revPBE+D3 predicts that cubic Hf3N4 (I-43d) has an isotropic shear modulus of 145 GPa, a polycrystalline Young's modulus E of 363 GPa, an isotropic Poisson's ratio of 0.250, an elastic stiffness c11 of 450 GPa, an elastic stiffness c12 of 138 GPa and an elastic stiffness c13 of 138 GPa.
revPBE+D3 predicts that W5B21 (P63/m) has an isotropic shear modulus of 260 GPa, a polycrystalline Young's modulus E of 605 GPa and an isotropic Poisson's ratio of 0.162.
As measured, Ca(OH)2 (P-3m1) has a shear modulus of 21.2 GPa (single crystal, Brillouin scattering), a Young's modulus of 51.4 GPa (single crystal, Brillouin scattering), a Poisson's ratio of 0.305, a C11 of 102.8 GPa (single crystal, Brillouin scattering), a C12 of 36.18 GPa (portlandite) and a C13 of 8.4 GPa (single crystal, Brillouin scattering). BEEF-vdW gives portlandite Ca(OH)2 an isotropic shear modulus of 16.9 GPa, a polycrystalline Young's modulus E of 40.9 GPa, an isotropic Poisson's ratio of 0.213, an elastic stiffness c11 of 91.1 GPa, an elastic stiffness c12 of 25.9 GPa and an elastic stiffness c13 of 4.8 GPa.
In the lab, NiF2 (P42/mnm) shows a shear modulus of 45.9 GPa, a Poisson's ratio of 0.331 (rutile, 300 K, Hill average from single-crystal elastic constants, ultrasonic pulse), a C11 of 145 GPa (300 K, ultrasonic pulse superposition), a C12 of 110.4 GPa (300 K, ultrasonic pulse superposition) and a C13 of 90.9 GPa (300 K, ultrasonic pulse superposition). r2SCAN predicts that rutile-type NiF2 has an isotropic shear modulus of 42.9 GPa, a polycrystalline Young's modulus E of 116 GPa, an isotropic Poisson's ratio of 0.348, an elastic stiffness c11 of 148 GPa, an elastic stiffness c12 of 120 GPa and an elastic stiffness c13 of 98.6 GPa.
RPBE predicts that CuSiO3·H2O (R-3) has an isotropic shear modulus of 36.4 GPa, a polycrystalline Young's modulus E of 94.8 GPa, an isotropic Poisson's ratio of 0.302, an elastic stiffness c11 of 128 GPa, an elastic stiffness c12 of 57.6 GPa and an elastic stiffness c13 of 51.6 GPa.
rVV10 predicts that Ti2GeC MAX phase has an isotropic shear modulus of 102 GPa, a polycrystalline Young's modulus E of 250 GPa, an isotropic Poisson's ratio of 0.222, an elastic stiffness c11 of 274 GPa, an elastic stiffness c12 of 74.2 GPa and an elastic stiffness c13 of 93.1 GPa.
Measurements on WSi2 (I4/mmm) find a shear modulus of 204 GPa, a Young's modulus of 468 GPa, a Poisson's ratio of 0.14, a C11 of 442.8 GPa, a C12 of 121.7 GPa and a C13 of 81 GPa. OFR2 predicts that tetragonal WSi2 (I4/mmm) has an isotropic shear modulus of 200 GPa, a polycrystalline Young's modulus E of 467 GPa, an isotropic Poisson's ratio of 0.165, an elastic stiffness c11 of 442 GPa, an elastic stiffness c12 of 123 GPa and an elastic stiffness c13 of 101 GPa.
In experiments on Ca3Cr2Si3O12 (Ia-3d), the shear modulus is 92 GPa (uvarovite, garnet, single crystal, 298 K), the C11 is 304 GPa (uvarovite, garnet, single crystal, 298 K) and the C12 is 91 GPa (uvarovite, garnet, single crystal, 298 K). BEEF-vdW predicts that cubic Ca3Cr2Si3O12 (Ia-3d) has an isotropic shear modulus of 85.1 GPa, a polycrystalline Young's modulus E of 212 GPa, an isotropic Poisson's ratio of 0.245, an elastic stiffness c11 of 270 GPa, an elastic stiffness c12 of 73.1 GPa and an elastic stiffness c13 of 73.1 GPa.
When Fe2SiO4 (Pnma) is measured, the shear modulus is 50.7 GPa (fayalite (olivine), single crystal, 298 K, isotropic average from single-crystal moduli, resonance), the Young's modulus is 141 GPa (296 K, from the bulk modulus and Poisson's ratio measured by Chung) and the Poisson's ratio is 0.336 (olivine, single crystal, 298 K, Hill average of single-crystal constants, resonance). LDA gives Fe2SiO4 (Pnma) an isotropic shear modulus of 57.6 GPa, a polycrystalline Young's modulus E of 154 GPa, an isotropic Poisson's ratio of 0.335, an elastic stiffness c11 of 181 GPa, an elastic stiffness c12 of 94.2 GPa and an elastic stiffness c13 of 146 GPa.
In experiments on KNbO3 (Pm-3m), the C11 is 255 GPa (cubic perovskite) and the C12 is 80 GPa (cubic perovskite). AM05 predicts that cubic KNbO3 has an isotropic shear modulus of 119 GPa, a polycrystalline Young's modulus E of 294 GPa, an isotropic Poisson's ratio of 0.236, an elastic stiffness c11 of 408 GPa, an elastic stiffness c12 of 74.6 GPa and an elastic stiffness c13 of 74.6 GPa.
Experiment gives Zr2Ni (I4/mcm) a C11 of 154.77 GPa (single crystal, 293 K), a C12 of 128.2 GPa (single crystal, 293 K) and a C13 of 85.7 GPa (single crystal, 293 K). Experiment gives Zr2Ni (I4/mcm) a Young's modulus of 76.82 GPa (polycrystal, film, nanoindentation). LAK gives C16 Zr2Ni (I4/mcm) an isotropic shear modulus of 16.2 GPa, a polycrystalline Young's modulus E of 46.2 GPa, an isotropic Poisson's ratio of 0.431, an elastic stiffness c11 of 147 GPa, an elastic stiffness c12 of 135 GPa and an elastic stiffness c13 of 76.9 GPa.
RPBE predicts that orthorhombic Ca2Fe2O5 (Pnma) has an isotropic shear modulus of 47.7 GPa, a polycrystalline Young's modulus E of 125 GPa, an isotropic Poisson's ratio of 0.309, an elastic stiffness c11 of 174 GPa, an elastic stiffness c12 of 79.0 GPa and an elastic stiffness c13 of 73.5 GPa.
Measurements on MnF2 (P42/mnm) find a shear modulus of 30.8 GPa (rutile, 298 K, Hill average from single-crystal elastic constants, ultrasonic pulse), a Poisson's ratio of 0.341 (rutile, 300 K, Hill average of single-crystal constants, pulse ultrasonic), a C11 of 102.4 GPa (rutile, single crystal, 300 K, ultrasonic velocity), a C12 of 79.7 GPa (295 K, average of earlier room-temperature measurements) and a C13 of 72.6 GPa (single crystal, 200 K, ultrasonic velocity). rVV10 gives rutile MnF2 an isotropic shear modulus of 23.8 GPa, a polycrystalline Young's modulus E of 65.6 GPa, an isotropic Poisson's ratio of 0.381, an elastic stiffness c11 of 99.2 GPa, an elastic stiffness c12 of 87.2 GPa and an elastic stiffness c13 of 76.7 GPa.
HSEsol gives FeOCl (Pmmn) an isotropic shear modulus of 16.8 GPa, a polycrystalline Young's modulus E of 41.4 GPa, an isotropic Poisson's ratio of 0.233, an elastic stiffness c11 of 152 GPa, an elastic stiffness c12 of 51.1 GPa and an elastic stiffness c13 of 2.4 GPa.
rVV10 predicts that orthorhombic YAlO3 has an isotropic shear modulus of 111 GPa, a polycrystalline Young's modulus E of 278 GPa, an isotropic Poisson's ratio of 0.256, an elastic stiffness c11 of 291 GPa, an elastic stiffness c12 of 128 GPa and an elastic stiffness c13 of 116 GPa.
In experiments on KNiF3 (Pm-3m), the shear modulus is 45.6 GPa (VRH average of elastic constants of Rousseau et al.) and the Poisson's ratio is 0.273 (perovskite, 298 K, Hill average of measured single-crystal constants, ultrasonic pulse). BLYP predicts that perovskite KNiF3 has an isotropic shear modulus of 36.4 GPa, a polycrystalline Young's modulus E of 93.2 GPa, an isotropic Poisson's ratio of 0.282, an elastic stiffness c11 of 128 GPa, an elastic stiffness c12 of 42.6 GPa and an elastic stiffness c13 of 42.6 GPa.
When Fe3Si (Fm-3m) is measured, the shear modulus is 88 GPa (experimental value quoted from Rausch and Kayser), the Young's modulus is 228 GPa (experimental value quoted from Rausch and Kayser), the C11 is 232 GPa (single crystal, 293 K, ultrasonic) and the C12 is 156 GPa (single crystal, 293 K, ultrasonic). vdW-DF3-opt2 gives Fe3Si (Fm-3m) an isotropic shear modulus of 103 GPa, a polycrystalline Young's modulus E of 268 GPa, an isotropic Poisson's ratio of 0.302, an elastic stiffness c11 of 304 GPa, an elastic stiffness c12 of 187 GPa and an elastic stiffness c13 of 187 GPa.
Experiment gives AlSb (F-43m) a shear modulus of 31.9 GPa, a Young's modulus of 79.4 GPa (zincblende, isotropic polycrystal average), a Poisson's ratio of 0.33 (zincblende), a C11 of 87.69 GPa (single crystal, 298 K) and a C12 of 43.41 GPa (zinc blende, 300 K). rev-vdW-DF2 gives AlSb (F-43m) an isotropic shear modulus of 29.2 GPa, a polycrystalline Young's modulus E of 73.6 GPa, an isotropic Poisson's ratio of 0.260, an elastic stiffness c11 of 77.8 GPa, an elastic stiffness c12 of 37.6 GPa and an elastic stiffness c13 of 37.6 GPa.
PBE+D3 predicts that MnP-type CoP has an isotropic shear modulus of 121 GPa, a polycrystalline Young's modulus E of 307 GPa, an isotropic Poisson's ratio of 0.264, an elastic stiffness c11 of 386 GPa, an elastic stiffness c12 of 154 GPa and an elastic stiffness c13 of 128 GPa.
As measured, HfB2 (P6/mmm) has a shear modulus of 228 GPa, a Young's modulus of 500 GPa (298 K) and a Poisson's ratio of 0.12 (polycrystal). r2SCAN gives AlB2-type HfB2 (P6/mmm) an isotropic shear modulus of 253 GPa, a polycrystalline Young's modulus E of 575 GPa, an isotropic Poisson's ratio of 0.134, an elastic stiffness c11 of 623 GPa, an elastic stiffness c12 of 66.3 GPa and an elastic stiffness c13 of 129 GPa.
BEEF-vdW predicts that skutterudite CoP3 has an isotropic shear modulus of 114 GPa, a polycrystalline Young's modulus E of 269 GPa, an isotropic Poisson's ratio of 0.179, an elastic stiffness c11 of 300 GPa, an elastic stiffness c12 of 59.4 GPa and an elastic stiffness c13 of 59.4 GPa.
In the lab, PbS (Fm-3m) shows a shear modulus of 31.9 GPa (295 K, Voigt-Reuss-Hill average of measured elastic constants), a Young's modulus of 70.2 GPa (rock salt, ultrasonic sound velocity), a Poisson's ratio of 0.276 (isotropic average of measured elastic constants), a C11 of 126 GPa (cubic, single crystal, 298 K) and a C12 of 28.9 GPa (galena, 298 K). rVV10 predicts that galena (PbS) (Fm-3m) has an isotropic shear modulus of 30.5 GPa, a polycrystalline Young's modulus E of 77.4 GPa, an isotropic Poisson's ratio of 0.269, an elastic stiffness c11 of 133 GPa, an elastic stiffness c12 of 17.1 GPa and an elastic stiffness c13 of 17.1 GPa.
In experiments on GaS (P63/mmc), the C11 is 157 GPa (β, single crystal, Brillouin scattering), the C12 is 33.4 GPa (Brillouin scattering by Polian et al.) and the C13 is 15 GPa (295 K, ultrasound). r²SCAN+rVV10 predicts that hexagonal GaS has an isotropic shear modulus of 22.8 GPa, a polycrystalline Young's modulus E of 56.5 GPa, an isotropic Poisson's ratio of 0.241, an elastic stiffness c11 of 124 GPa, an elastic stiffness c12 of 32.8 GPa and an elastic stiffness c13 of 10.2 GPa.
MS2 gives cubic ScF3 (Pm-3m) an isotropic shear modulus of 42.8 GPa, a polycrystalline Young's modulus E of 112 GPa, an isotropic Poisson's ratio of 0.306, an elastic stiffness c11 of 252 GPa, an elastic stiffness c12 of 18.3 GPa and an elastic stiffness c13 of 18.3 GPa.
Experiment gives C (Fd-3m) a shear modulus of 535.7 GPa (295 K, Voigt-Reuss-Hill average of measured elastic constants), a Young's modulus of 1000 GPa (diamond), a Poisson's ratio of 0.07 (diamond, 298 K), a C11 of 1040 GPa (diamond) and a C12 of 125.2 GPa (cubic, 298 K). r2SCAN gives C (Fd-3m) an isotropic shear modulus of 548 GPa, a polycrystalline Young's modulus E of 1171 GPa, an isotropic Poisson's ratio of 0.0673, an elastic stiffness c11 of 1112 GPa, an elastic stiffness c12 of 120 GPa and an elastic stiffness c13 of 120 GPa.
As measured, ZnF2 (P42/mnm) has a shear modulus of 39.33 GPa (rutile, 298 K, Hill average of single-crystal constants, ultrasonic pulse), a Poisson's ratio of 0.334 (rutile, 296 K, Hill average from single-crystal elastic constants, ultrasonic pulse), a C11 of 125.5 GPa, a C12 of 91.8 GPa and a C13 of 83 GPa. HSEsol gives rutile ZnF2 (P42/mnm) an isotropic shear modulus of 40.5 GPa, a polycrystalline Young's modulus E of 109 GPa, an isotropic Poisson's ratio of 0.348, an elastic stiffness c11 of 139 GPa, an elastic stiffness c12 of 105 GPa and an elastic stiffness c13 of 99.0 GPa.
Measurements on Ba2YCu3O7 (Pmmm) find a shear modulus of 63.1 GPa (corrected for porosity, extrapolated to 0 K, by ultrasonic pulse-echo measurement, on a polycrystal), a Young's modulus of 182 GPa (orthorhombic, 300 K, self-flux grown, AFM force spectroscopy) and a Poisson's ratio of 0.163 (4.2% porosity, nominal oxygen content). r²SCANh predicts that Y-123 (Ba2YCu3O7) has an isotropic shear modulus of 67.0 GPa, a polycrystalline Young's modulus E of 171 GPa, an isotropic Poisson's ratio of 0.274, an elastic stiffness c11 of 243 GPa, an elastic stiffness c12 of 126 GPa and an elastic stiffness c13 of 64.0 GPa.
Experimentally, LaNi5 (P6/mmm) has a shear modulus of 59.2 GPa (ultrasound), a Young's modulus of 162.8 GPa (0 K, resonant ultrasound), a Poisson's ratio of 0.31 (ultrasound), a C11 of 190 GPa (hexagonal), a C12 of 96.9 GPa (hexagonal) and a C13 of 84.8 GPa (hexagonal). revPBE gives CaCu5-type LaNi5 (P6/mmm) an isotropic shear modulus of 55.9 GPa, a polycrystalline Young's modulus E of 146 GPa, an isotropic Poisson's ratio of 0.307, an elastic stiffness c11 of 189 GPa, an elastic stiffness c12 of 98.8 GPa and an elastic stiffness c13 of 79.7 GPa.
Experimentally, FeF2 (P42/mnm) has a C11 of 126.5 GPa (1.5 K), a C12 of 98.7 GPa (at 1.5 K) and a C13 of 93.04 GPa (1.5 K). RPBE gives rutile FeF2 (P42/mnm) an isotropic shear modulus of 29.5 GPa, a polycrystalline Young's modulus E of 78.9 GPa, an isotropic Poisson's ratio of 0.337, an elastic stiffness c11 of 102 GPa, an elastic stiffness c12 of 70.6 GPa and an elastic stiffness c13 of 65.4 GPa.
r2SCAN predicts that GdFe3(BO3)4 (R32) has an isotropic shear modulus of 57.8 GPa, a polycrystalline Young's modulus E of 157 GPa, an isotropic Poisson's ratio of 0.356, an elastic stiffness c11 of 335 GPa, an elastic stiffness c12 of 190 GPa and an elastic stiffness c13 of 111 GPa.
As measured, Mg(OH)2 (P-3m1) has a shear modulus of 33.4 GPa (Brillouin elastic constants), a C11 of 156.7 GPa (brucite, trigonal, single crystal, 300 K, Brillouin scattering), a C12 of 44.4 GPa (brucite (CdI2-type, trigonal), single crystal, 300 K, Brillouin spectroscopy) and a C13 of 12 GPa (brucite, trigonal, single crystal, 300 K, Brillouin scattering). vdW-DF-cx predicts that brucite Mg(OH)2 (P-3m1) has an isotropic shear modulus of 40.6 GPa, a polycrystalline Young's modulus E of 96.6 GPa, an isotropic Poisson's ratio of 0.189, an elastic stiffness c11 of 159 GPa, an elastic stiffness c12 of 44.2 GPa and an elastic stiffness c13 of 12.0 GPa.
As measured, Mg10Si3O14(OH)4 (superhydrous B, Pnnm) has a shear modulus of 96.99 GPa (Hill average of single-crystal elastic constants) and a Poisson's ratio of 0.24 (Hill average of single-crystal elastic constants). rev-vdW-DF2 gives Mg10Si3O14(OH)4 (Pnn2) an isotropic shear modulus of 92.2 GPa, a polycrystalline Young's modulus E of 227 GPa, an isotropic Poisson's ratio of 0.232, an elastic stiffness c11 of 264 GPa, an elastic stiffness c12 of 64.5 GPa and an elastic stiffness c13 of 90.0 GPa.